DFT results

Q: What does r²SCAN give for a neutral Mn vacancy in Mg2MnIr5B2 [P4/mbm]?
A: The change in net spin moment caused by a single vacancy is 3.77 μB.

Q: What does r²SCAN give for YNi3Sn2 [P-62m, No. 189]?
A: The crystallographic density D_x is 8.05 g/cc, the energy relative to competing phases is 8 meV/atom, the energy of cohesion is 4.51 eV/atom and the DOS(E_F) is 0.61 per eV per atom.

Task: estimate the r²SCAN result for Mo3Al4Ge2 [C2, No. 5].
Answer: bulk modulus 169 GPa

Q: What does HSE give for Zn2BeSe3 [I-4m2, No. 119]?
A: The calculated direct band gap is 3.13 eV and the calculated E_g (with SOC) is 2.99 eV.

Q: What does r2SCAN+rVV10 give for HgZn3S4 [P-43m, No. 215]?
A: The (001) surface energy (lowest-energy termination) is 0.52 J/m².

Task: estimate the r²SCAN result for orthorhombic inverse perovskite Ca3SiO [Pnma, No. 62].
Answer: average volume per atom 20.8 Å^3/atom
Experimentally, it has a volume of 20.98 Å³/atom (diffraction).

Q: What does GW (G0W0 from HSE06) give for Pb4TiO10 [P-1] (start: HSE06)?
A: The calculated bandgap is 1.61 eV.

Q: What does r2SCAN+rVV10 give for AgCd8Zn7Sn16Sb32 [P-4]?
A: The average volume per atom is 32.8 Å^3/atom.

Q: What does r²SCAN give for the (051) Cu2GaTe3 surface [Imm2, No. 44]?
A: The surface energy is 0.44 J/m².

Task: estimate the r²SCAN result for the (111) η-carbide Mo3Mn3C surface (remark: on the Mo side of (111), next to Mo).
Answer: dissociation barrier of adsorbed H2 (r2SCAN) 0.09 eV and r2SCAN saddle-point energy for H2 dissociation -0.31 eV

Task: estimate the r²SCAN result for CsCuS4 [P2_12_12_1, No. 19].
Answer: total (electronic + ionic) dielectric constant ε_0 for screening of a point charge 6.9

Q: What does the study of a defect (r2SCAN, against HSE06's band edges) give for an O vacancy in La3BiO7 [Cmcm, No. 63]?
A: The defect formation energy E_f (E_F at midgap, most favorable chemical potentials) is 0.53 eV.

Q: What does r²SCAN give for MgHg2Se2S [Cmc2_1, No. 36]?
A: The bulk modulus is 52 GPa.

Q: What does HSE give for CsNd2Ag3Te5 [Cmcm, No. 63] (remark: 4f levels left out)?
A: The calculated bandgap is 1.54 eV.

Task: estimate the r2SCAN+rVV10 result for Sc3RuSi3 [Pnma].
Answer: crystallographic density D_x 4.47 g/cc, energy relative to competing phases -5 meV/atom, energy of cohesion 5.75 eV/atom and DOS(E_F) 0.44 per eV per atom

Task: estimate the RPBE result for the (101) ScCoSn surface [Pnma, No. 62].
Answer: E_ads(H) from RPBE -0.80 eV, adsorption energy of NH2 calculated with the RPBE functional -0.98 eV and E_ads(H) − E_ads(NH2) (RPBE) 0.19 eV